Calculated properties

Within r2SCAN, Co3CuN [Pm-3m] (remark: without LO-TO splitting) is found to have a highest-frequency Γ mode without LO–TO splitting of 672 cm-1.

InAl₃Sb₂As₂ [No. 160] (constrained to the InGa₃Sb₂As₂ lattice) was studied in PET-OMAD-S (machine-learned potential) (remark: without LO-TO splitting), where its highest-frequency Γ mode without LO–TO splitting equals 357 cm-1.

Within HSE06, Ca₂Au₂PSb [No. 156] (at 1 GPa) (remark: without LO-TO splitting) is found to have a highest-frequency Γ mode without LO–TO splitting of 226 cm-1.

lead diselenide (PbSe₂) [No. 140] was studied in r2SCAN (remark: without LO-TO splitting), where its highest-frequency Γ mode without LO–TO splitting equals 270 cm-1.

Cd4SeTe3 [Pm] was studied in r2SCAN (remark: without LO-TO splitting), where its highest-frequency Γ mode without LO–TO splitting equals 171 cm-1.

BiCuSeO [No. 129] (ε_biax = -1.5% in the (001) plane) was studied in r2SCAN (remark: without LO-TO splitting), where its highest-frequency Γ mode without LO–TO splitting equals 440 cm-1.

Within PBEsol, In2TeS [Pmn21] (+1% uniaxial strain along [001]) (remark: doubtful: it relaxed to a cell whose proportions differ from the given one's by over 8%; without LO-TO splitting) is found to have a highest-frequency Γ mode without LO–TO splitting of 276 cm-1.

Ti₂Cr [No. 63] (ε_biax = -1% in the (001) plane) was studied in r2SCAN (remark: without LO-TO splitting), where its highest-frequency Γ mode without LO–TO splitting equals 287 cm-1.

Within PET-OMAD-S (machine-learned potential), NbRh₅ [No. 65] (ε_biax = +1.2% in the (001) plane) (remark: without LO-TO splitting) is found to have a highest-frequency Γ mode without LO–TO splitting of 232 cm-1.

Zr2Se [P63/mmc] was studied in LDA (remark: without LO-TO splitting), where its highest-frequency Γ mode without LO–TO splitting equals 254 cm-1.

ZrTiSn [No. 129] was studied in PBEsol (remark: without LO-TO splitting), where its highest-frequency Γ mode without LO–TO splitting equals 282 cm-1.

antifluorite dimagnesium silicide was studied in PET-OMAD-S (machine-learned potential) (remark: without LO-TO splitting), where its highest-frequency Γ mode without LO–TO splitting equals 279 cm-1. When it is measured, the highest zone-centre phonon is 266.9 cm⁻¹ (300 K, infrared-active TO mode).

Within r2SCAN+D3(BJ), MgAcGeBr [R-3m] (at 1.5 GPa) (remark: without LO-TO splitting) is found to have a highest-frequency Γ mode without LO–TO splitting of 288 cm-1.

Within r2SCAN, Ru5Ge [P2/m] (remark: without LO-TO splitting) is found to have a highest-frequency Γ mode without LO–TO splitting of 244 cm-1.

Within PBEsol, Sc4In2N [I4/mmm] (remark: without LO-TO splitting) is found to have a highest-frequency Γ mode without LO–TO splitting of 491 cm-1.

Tl₂HgSiSe₄ [No. 121] (ε_biax = +1.5% in the (100) plane) was studied in PBEsol (remark: without LO-TO splitting), where its highest-frequency Γ mode without LO–TO splitting equals 385 cm-1.

Ga₂AlBP₄ [No. 160] was studied in PET-OMAD-S (machine-learned potential) (remark: without LO-TO splitting), where its highest-frequency Γ mode without LO–TO splitting equals 711 cm-1.

BiSbIn₂O₆ [No. 31] (+2% strain along the [001] axis, no transverse cell relaxation) was studied in r2SCAN (remark: without LO-TO splitting), where its highest-frequency Γ mode without LO–TO splitting equals 563 cm-1.

Within Stillinger-Weber (force field), HgCd₃Se₃Te [No. 156] (remark: without LO-TO splitting) is found to have a highest-frequency Γ mode without LO–TO splitting of 253 cm-1.

Within SevenNet-l3i5+D3(BJ) (machine-learned potential), ScSeF [No. 12] (constrained to the InSeF lattice) (remark: without LO-TO splitting) is found to have a highest-frequency Γ mode without LO–TO splitting of 366 cm-1.

Within PET-OMat-S (machine-learned potential), ordered Zr₀.₅Ti₁.₅N [No. 74] (remark: without LO-TO splitting) is found to have a highest-frequency Γ mode without LO–TO splitting of 603 cm-1.

6H-carborundum (ε_biax = +2.4% in the (0001) plane) was studied in PBEsol (remark: without LO-TO splitting), where its highest-frequency Γ mode without LO–TO splitting equals 909 cm-1. In the lab, unstrained SiC (3-layer polytype, F-43m) shows a highest zone-centre phonon of 795 cm⁻¹ (Raman).

TiHf2S4Se2 [P-3m1] was studied in r2SCAN+rVV10 (remark: without LO-TO splitting), where its highest-frequency Γ mode without LO–TO splitting equals 342 cm-1.

BaPtZn [No. 194] (uniaxial [11-20] strain of -1%) was studied in PET-OMat-S (machine-learned potential) (remark: without LO-TO splitting), where its highest-frequency Γ mode without LO–TO splitting equals 168 cm-1.

Ga3Al2P2Sb3 [R3m] was studied in r2SCAN (remark: without LO-TO splitting), where its highest-frequency Γ mode without LO–TO splitting equals 424 cm-1.

Within r2SCAN, Sc2In3YN6 [C2/m] (remark: without LO-TO splitting) is found to have a highest-frequency Γ mode without LO–TO splitting of 609 cm-1.

Within PBEsol, Co₃PdN [No. 221] (remark: without LO-TO splitting) is found to have a highest-frequency Γ mode without LO–TO splitting of 577 cm-1.

β-barium fluorozirconate was studied in HSE06 (remark: without LO-TO splitting), where its highest-frequency Γ mode without LO–TO splitting equals 558 cm-1.

Within rev-vdW-DF2, MgLu₃O [No. 221] (remark: without LO-TO splitting) is found to have a highest-frequency Γ mode without LO–TO splitting of 372 cm-1.

low-pressure magnesium boronitride (ε_biax = +1.5% in the (0001) plane) was studied in r2SCAN (remark: without LO-TO splitting), where its highest-frequency Γ mode without LO–TO splitting equals 1837 cm-1.

Within PBEsol, Sc₃NiGa₂Al₃ [No. 189] (remark: without LO-TO splitting) is found to have a highest-frequency Γ mode without LO–TO splitting of 372 cm-1.

MgHgPb₂P₄ [No. 82] was studied in r2SCAN (remark: without LO-TO splitting), where its highest-frequency Γ mode without LO–TO splitting equals 355 cm-1.